{"formula": "YNbO4", "sg": "Cmmm, no. 65", "xc": "LDA", "formation energy [eV per atom]": -3.44}
{"formula": "NbSe2", "sg": "R-3m, no. 166", "xc": "PBE+D3(BJ)", "lowest optical phonon at the zone centre (negative if imaginary) [cm⁻¹]": 147.2}
{"formula": "Li2AsPS6", "sg": "Cm", "case": "+3% biaxial strain in the (100) plane", "xc": "r2SCAN", "mean electron effective mass [electron masses]": 2.13}
{"formula": "BAlN2", "sg": "P3m1", "xc": "PBE", "calculated smallest direct gap [eV]": 4.920}
{"formula": "beta′-NbRu", "case": "P = 5 GPa", "xc": "vdW-DF-C09", "remark": "doubtful: the average over energy may be far from the value at the Fermi level itself, and can even change the other way", "density of states within about 0.2 eV of the Fermi level [states/eV per atom]": 1.141}
{"formula": "LiNaO", "sg": "P4/nmm", "case": "-1.6% biaxial strain in the (001) plane", "xc": "MACE-MPA-0+D3(BJ) (machine-learned potential)", "volume [Å³ per atom]": 9.6}
{"formula": "Nb4VC2N3", "sg": "P-6m2, no. 187", "case": "uniaxially strained by -2.25% along [11-20], zero transverse strain", "xc": "PBEsol", "density of states within about 0.2 eV of the Fermi level [states/eV per atom]": 0.471, "energy relative to the unstrained cell [meV/atom]": 9.660, "uniaxial stress, positive in tension [GPa]": -13.12}
{"formula": "InGaAsSb", "sg": "Pmm2, no. 25", "xc": "PBEsol", "volume [Å³ per atom]": 28.4}
{"formula": "ordered Sn0.2Si0.8", "sg": "Cm, no. 8", "case": "biaxially strained by +1% in the (010) plane, cell otherwise fixed", "xc": "WC", "remark": "doubtful: the k-points may have missed a band edge, or a crossing of bands", "calculated band gap [eV]": 0.19}
{"formula": "WMoS2Se2", "sg": "P-6m2, no. 187", "xc": "PBE+D3(BJ)", "volume [Å³ per atom]": 18.5}
{"formula": "SrCaCd4As4", "sg": "C2/m, no. 12", "xc": "PET-OMAD-S (machine-learned potential)", "bulk modulus [GPa]": 51}
{"formula": "Sc2PtPd", "sg": "Fm-3m, no. 225", "xc": "PBE", "remark": "without LO-TO splitting", "highest zone-center phonon frequency [cm⁻¹]": 241}
{"formula": "Bi2Se3", "sg": "Pnma, no. 62", "case": "+1% biaxial strain parallel to (100)", "xc": "GFN1-xTB (tight binding)", "volume [Å³ per atom]": 25.4, "lab value": "unstrained Bi2Se3 (Pnma): volume 28.11 Å³/atom (diffraction)"}
{"formula": "Ta2O5", "sg": "Cmmm, no. 65", "xc": "PBE", "lowest optical phonon at the zone centre (negative if imaginary) [cm⁻¹]": -28.09}
{"formula": "rhombohedral LaFeO3", "case": "ferromagnetic", "xc": "WC", "density of states within about 0.2 eV of the Fermi level [states/eV per atom]": 0.577, "spin polarisation near the Fermi level [%]": -53.12, "largest spin moment on one atom [μB]": 2.849, "lab value": "LaFeO3 (Pnma): ordered moment 4.6 μB (for Fe)"}
{"formula": "zinc-blende BP", "xc": "PBEsol0", "calculated smallest direct gap [eV]": 5.039, "lab value": "BP (F-43m): smallest direct gap 4.25 eV (film, photo- and electroreflectance)"}